Crystal  Space group  System  Method  Remark  Result  measured
dicalcium silicide (Ca2Si)  Fm-3m, cubic  -  r²SCAN+rVV10  -  density 1.98 g/cm³; energy above competing phases 10 meV/atom; cohesive energy 3.63 eV/atom  Ca2Si (PbCl2 type, Pnma): density 2.17 g/cm³
La5Ti3O12  P21/c, monoclinic  -  r²SCAN+U  the magnetic order is undecided  largest atomic moment 0.67 μB; magnetisation 0.04 T; lead of parallel spins over the best other order -9 meV per magnetic atom  -
MgAuInSe2  I4/mmm  -  r²SCAN+rVV10  -  formation energy -0.65 eV per atom  -
LiV7As8  C2/m, monoclinic  -  r²SCAN  -  bulk modulus 99 GPa  -
MnGa2Si3  P-4m2, tetragonal  -  r²SCAN  -  volume 17.6 Å³ per atom  -
La5Fe2Nb2Si2N7  I4/mmm  double counting: fixed, bands: r2scan, kelvin: 600  r²SCAN+DMFT at 600 K with a fixed double counting  -  magnetic ions' share of the states at the poorer edge of the gap by DMFT, taken as 0 if there is no gap or a wide band sets it 0.00 %  -
SrCu2PdO4  Ama2, orthorhombic  -  r²SCAN+U  -  formation energy -1.36 eV per atom  -
Nb2ReCoB3  Cmcm, orthorhombic  (113) surface  r²SCAN  -  surface energy 2.95 J/m²  -
V2MnCo3Si2  Pn-3m, cubic  -  r²SCAN  -  bulk modulus 244 GPa  -
Ni2GaAlS5  P-3m1  -  r²SCAN+rVV10  the magnetic order is undecided  magnetic moment 0.22 μB per atom  -
Mg2Ta2O5  Im-3m, cubic  -  r²SCAN  the magnetic order is undecided  magnetic moment 0.07 μB per atom  -
cadmium germanium arsenide (CdGeAs2)  P-4m2, tetragonal  -  r²SCAN+rVV10  -  bulk modulus 62 GPa  CdGeAs2 (I-42d): bulk modulus 69.9 GPa (from the measured elastic constants of Hailing et al. 1982)
ScTa6Ge  Cmcm  -  r²SCAN  -  formation energy -0.21 eV per atom  -
Tl6Mg5PdO16  P2/m, monoclinic  -  r²SCANh  -  computed band gap 1.60 eV  -
Sn2RuSe6  P21/m  -  r²SCAN+rVV10  -  computed band gap 0.63 eV  -
ZnTi2GeS6  Cm, monoclinic  -  r²SCAN  -  magnetic moment 0.00 μB per atom  -
V6InSn  Pm-3, cubic  -  r²SCAN  -  volume 16.0 Å³ per atom  -
Ni3RuSb3  Cmcm, orthorhombic  -  r²SCAN+rVV10  -  volume 16.2 Å³ per atom  -
Ca2NiCoN2  P42/mcm, tetragonal  -  r²SCAN  -  volume 14.7 Å³ per atom  -
FeCr3O6  R3, rhombohedral  -  r²SCAN+U  -  computed band gap 1.91 eV  -
Ti2WB2C2  P-6m2  (10-11) surface  r²SCAN  -  surface energy 2.78 J/m²  -
Zn2MoO5  C2/c, monoclinic  -  r²SCAN  -  formation energy -1.82 eV per atom  -
WZn3As4  P-43m  -  r²SCAN+rVV10  -  magnetic moment 0.00 μB per atom  -
Ba3SbAs  Pnma, orthorhombic  -  r²SCAN+rVV10  -  magnetic moment 0.00 μB per atom  -